| crystal | space group | system | method | remark | result | lab value |
|---|---|---|---|---|---|---|
| tetragonal Al3Co4Ta | I4/mmm, no. 139 | (100) facet, d_slab = 8.2 Å | r2SCAN+rVV10 | - | density of states within about 0.2 eV of the Fermi level 0.429 states/eV per atom; spin polarisation near the Fermi level 11.80 %; largest spin moment on one atom 1.161 μB | - |
| AlSbO4 | Pnc2 | - | HSE06 | - | theoretical band gap 3.9 eV | - |
| orthorhombic BeGeN2 | Pna21, no. 33 | (100) facet, d_slab = 7.7 Å | HSE06 | - | theoretical band gap 2.6 eV | bulk BeGeN2 (Pmc21): band gap = 4.9 eV (powder, diffuse reflectance) |
| Pt4SeS3 | Pm-3m | - | r²SCAN | - | bulk modulus 161 GPa | - |
| rhombohedral Al3Ga2N4P | R3m, no. 160 | neutral Al vacancy (site 2 of 3), 30-atom cell, chemical potentials of the pure elements | PBEsol | doubtful: it relaxed to a cell whose proportions differ from the given one's by over 8% | defect formation energy 0.3 eV | - |
| orthorhombic BiCu2K4Sb | Amm2, no. 38 | Sn dopant on a Sb site, sublattice concentration 1/4 | HSE06 | doubtful: it includes the strain energy of another functional's geometry | substitution energy 1.8 eV | - |
| Fe2Ir9Ni | P4/mmm | Pd substituting for Ni, 1 in 4 | PBEsol+DMFT | - | largest lasting moment of a d shell in the paramagnet 0.811 μB; largest instantaneous moment of a d shell 2.037 μB | - |
| thortveitite-type Ge2In2O7 | C2/m, no. 12 | Se dopant on an In site, sublattice concentration 1/6 | PBEsol | doubtful: a missing or small moment may come from starting with too little spin, or none | substitution energy 5.1 eV | - |
| Cd3ZnSe2Te2 | Amm2 | neutral Zn-on-Te antisite, 32-atom cell | HSE06 | - | mean outward shift of the defect site's first shell of neighbours -0.006 Å; largest shift of a host atom 0.732 Å | - |
| tetragonal BeN2OSr3 | P4/mmm, no. 123 | (110) facet, d_slab = 5.3 Å | r²SCAN | - | theoretical smallest direct gap 1.218 eV | - |
| tetragonal Ru4V5W | P4/mmm, no. 123 | (110) facet, d_slab = 8.5 Å | PBEsol | - | density of states within about 0.2 eV of the Fermi level 0.996 states/eV per atom | - |
| KCNS | Pbcm | (010) surface, 16.4 Å film | LDA | doubtful: it includes the strain energy of another functional's geometry | surface energy 0.3 J/m2 | - |
| trigonal AgCuIr3Ru5 | P3m1, no. 156 | Pd dopant on an Ir site (site 1 of 3), 11.1% Pd doping | PBEsol+DMFT | - | largest lasting moment of a d shell in the paramagnet 0.441 μB; largest instantaneous moment of a d shell 1.610 μB | - |
| rhombohedral CoFe2Mn2 | R3m, no. 160 | - | PBEsol | - | volume 10 Å³/atom | - |
| monoclinic S5Se3Sn2V2 | Cm, no. 8 | isolated sheet, 1L nanosheet | r2SCAN+D3(BJ) | - | energy of formation -0.6 eV/atom | - |
| tetragonal Cu5Ta | P4/mmm, no. 123 | (110) facet, d_slab = 7.7 Å | r²SCAN | - | surface energy 2.0 J/m2 | - |
| Ag2HgSnSeSTe2 | Cm | - | PET-OMAD-S (machine-learned potential) | - | volume 29 Å³/atom | - |
| Ca4H3F5 | Pm | - | SevenNet-l3i5+D3(BJ) (machine-learned potential) | - | bulk modulus 74 GPa | - |
| orthorhombic AgBaSi | Immm, no. 71 | - | PET-OMat-S (machine-learned potential) | - | volume 28 Å³/atom | - |
| monoclinic HfO6SnSr2 | P21/c, no. 14 | neutral Sr vacancy, 40-atom cell, chemical potentials of the pure elements | r²SCAN | - | defect formation energy 10.0 eV | - |
| trigonal As3In8N5 | P3m1, no. 156 | neutral N vacancy (site 1 of 5), 48-atom cell, chemical potentials of the pure elements | r2SCAN+SOC | - | defect formation energy 0.5 eV | - |
| orthorhombic HfO8V3 | Pmmm, no. 47 | In dopant on a vanadium site (site 1 of 3), sublattice concentration 1/9 | r²SCAN | - | density of states within about 0.4 eV of the Fermi level 0.294 states/eV per atom; spin polarisation near the Fermi level 98.52 %; net spin moment of the cell 7 μB; largest spin moment on one atom 0.996 μB | - |
| monoclinic HfS2Se2Zr | Cm, no. 8 | isolated sheet, 3 monolayers | HSE06+D3 | doubtful | ionization energy 6.4 eV | - |
| TaWC | P-3m1 | - | HSE06 | - | energy of formation -0.4 eV/atom | - |
| rhombohedral IKO3 | R3, no. 146 | N dopant on an O site (site 2 of 4), sublattice concentration 1/24 | r²SCAN | - | net spin moment of the cell 1 μB; largest spin moment on one atom 0.680 μB | - |
| Pd2SnTi | - | (110)-cut slab, ~9 Å thick | HSE06 | - | theoretical band gap 0.0 eV | - |
| orthorhombic Mo10Ta4TiW | Cmmm, no. 65 | - | r²SCAN | - | density of states within about 0.4 eV of the Fermi level 0.579 states/eV per atom; energy of mixing from Ta2TiMo5 and Ta2WMo5 in the I4/mmm structure -5.938 meV/atom | - |
| tetragonal CuIn2Pd9 | P4/mmm, no. 123 | neutral Cu on the Pd site (site 2 of 4), calculated in a cell of 24 atoms | PBEsol | - | density of states within about 0.4 eV of the Fermi level 0.783 states/eV per atom | - |
| tetragonal Cu3Ni | I4/mmm, no. 139 | neutral Ni vacancy, Cu-rich environment, 32 atoms per supercell | HSE06 | doubtful: it includes the strain energy of another functional's geometry | defect formation energy 0.9 eV | - |
| scheelite-type KO4Tc | - | (001) facet, d_slab = 12.6 Å | LDA | doubtful: it includes the strain energy of another functional's geometry | surface energy 0.3 J/m2 | - |
| tetragonal AgPRuSr | P4/nmm, no. 129 | (100) facet, d_slab = 7.9 Å | r²SCAN | - | work function 3.8 eV | - |
| monoclinic NbS2 | Cm, no. 8 | - | r2SCAN+rVV10 | - | density of states within about 0.4 eV of the Fermi level 0.696 states/eV per atom | - |